Calculations on the (010) surface of Ca2SnSe4 (space group Pbam) (5.8 Å film) with TASK yield a theoretical band gap Eg of 1.7 eV.

With r2SCAN meta-GGA, we obtain for the neutral point defect V_Al (site 2 of 4) in Sr3CaAl8 (space group Cm) (36-atom cell) a N(E) within ~0.4 eV of EF of 0.468 states/eV per atom.

Calculations on the (11-20) surface plane of KTlO2 (space group R-3m) (8.6 Å film) with HISS yield an electron affinity of 2.6 eV.

Calculations on CaLaCuTe3 (space group P21/m) with DFT (PBEsol) (remark: without LO-TO splitting) yield a highest optical phonon frequency at Γ of 169 cm-1.

Calculations on the (100) surface plane of CsRbBi2S4 (space group C2) (7.8 Å film) with mBEEF yield an electron affinity of 2.5 eV.

Calculations on the point defect Te_S in Rb2Zn3S4 (space group Ibam) (1 in 16) with r²SCAN-L yield a theoretical largest gap near EF of 2.798 eV and a theoretical E_gap (HOMO-LUMO) of 2.798 eV.

With HSE06 hybrid DFT, we obtain for the (001) surface plane of MgZrRh (space group Pnma) (8.2 Å film) a theoretical band gap Eg of 0.0 eV.

Calculations on Ag6P2TeS7 (space group Pm) with PET-OMat-S (machine-learned potential) yield a compression modulus of 42 GPa.

Calculations on Sc4HfTi3Ir6 (space group Cm) with r2SCAN meta-GGA yield a formation energy per atom of -1.0 eV atom⁻¹.

With DD-RSH-CAM, we obtain for the point defect Tl_In in InGa2AlP4 (space group P3m1) (1 in 4) a theoretical largest gap near EF of 1.790 eV and a theoretical E_gap (HOMO-LUMO) of 1.790 eV.

With PET-OMat-S (machine-learned potential), we obtain for Bi substituting for Be in zinc-blende BeSe (space group F-43m) (1 in 27) an energy of substitution of 4.3 eV.

Calculations on the neutral point defect V_Ag (site 4 of 5) in Mg3Ag12Al (space group P4/mmm) (32-atom cell, from the pure elements) with r²SCAN+SOC (remark: doubtful: it includes the strain energy of another functional's geometry) yield an energy of formation of 0.8 eV.

With HSEsol, we obtain for the (11-20) surface plane of Ba2PtAl (space group R3m) (4.4 Å film) a work function φ of 2.5 eV.

Calculations on Ba3In2BiSb3 (space group Cm) with r2SCAN meta-GGA yield a formation energy per atom of -0.9 eV atom⁻¹.

With DFT (PBEsol), we obtain for Ba4SrCa3Bi4 (space group I-42m) a formation energy per atom of -0.8 eV atom⁻¹.

With r²SCAN+SOC, we obtain for La2IrIn8 (space group P4/mmm) a N(E) within ~0.4 eV of EF of 0.388 states/eV per atom.

Calculations on the point defect Ru_Fe in FeMnAl2 (space group P4/mmm) (1 in 8) with r2SCAN meta-GGA (remark: doubtful: the cells may be in different spin or electronic states, so their differences needn't come from the stated change) yield an energy of substitution of -1.5 eV.

Calculations on TiPt3S3Se5 (space group Cm) with rev-vdW-DF2 yield an atomic volume of 20 A^3/atom.

Calculations on CdSnO3 (space group R3c) with HSE06 hybrid DFT yield an atomic volume of 12 A^3/atom.

Calculations on ZrSSe (space group Pmn21) with DD-r²SCANH yield a theoretical largest gap near EF of 1.561 eV and a theoretical E_gap (HOMO-LUMO) of 1.561 eV. When ZrSSe (alloy, P-3m1) is measured, the band gap is 1.32 eV (optical absorption).

Calculations on a (100) slab of NbNi8 (about 11 Å thick ({110} on the underlying cubic axes), with Pd for the outermost Ni) with DFT-LDA yield a N(E) within ~0.2 eV of EF of 1.443 states/eV per atom.

With DFT (PBEsol), we obtain for the (11-20) surface of In2Al2P3As (space group P3m1) (10.1 Å film) an ionization potential of 5.4 eV.

Calculations on CaYPd5Ge2 (space group P4/mmm) with r2SCAN meta-GGA yield a lattice parameter a of 4.236 angstrom and a lattice constant c of 8.913 angstrom.

With DFT (PBEsol), we obtain for the (101) surface plane of NbCrN (space group P4/nmm) (5.5 Å film) a surface energy γ of 3.7 J m-2.

With HSE06 hybrid DFT, we obtain for the (110) surface plane of Mg4AgGa5 (space group P4/mmm) (6.3 Å film) a theoretical band gap Eg of 0.0 eV.

Calculations on the neutral point defect O_i in NaSeAsS (space group Cc) (32-atom cell, from the pure elements) with r2SCAN meta-GGA yield an energy of formation of -0.7 eV.

With PBEsol+U, we obtain for LaCrCl3F3 (space group Fmm2) (remark: doubtful: it includes the strain energy of another functional's geometry) an alloy formation enthalpy from the Fm-3m parent compounds LaCrF6 and LaCrCl6 of 5.012 meV/atom.

With SevenNet-0 (machine-learned potential), we obtain for the (001) surface plane of HfCoGe (space group Pnma) (7.1 Å film) a surface energy γ of 2.0 J m-2.

Calculations on the (001) surface plane of low-temperature orthorhombic NaCN (space group Pmmn) (4.9 Å film) with r2SCAN meta-GGA yield a theoretical band gap Eg of 5.6 eV.

Calculations on the (100) surface plane of SrAgGe3 (space group I4mm) (9.1 Å film) with PBEsol+D3(BJ) yield a work function φ of 3.7 eV.

With HSE12, we obtain for AgCl (space group P42/mnm) a theoretical band gap Eg of 3.1 eV. Measurements on AgCl (rock-salt, Fm-3m) find a band gap of 3.2 eV (300 K, indirect).

Calculations on the neutral point defect Sr_Te in SrTeO4 (space group C2/c) (24-atom cell) with HSE06 hybrid DFT yield a mean radial displacement of the defect's first coordination shell (positive outward) of 0.402 angstrom and a largest displacement magnitude among host-lattice atoms of 0.832 angstrom.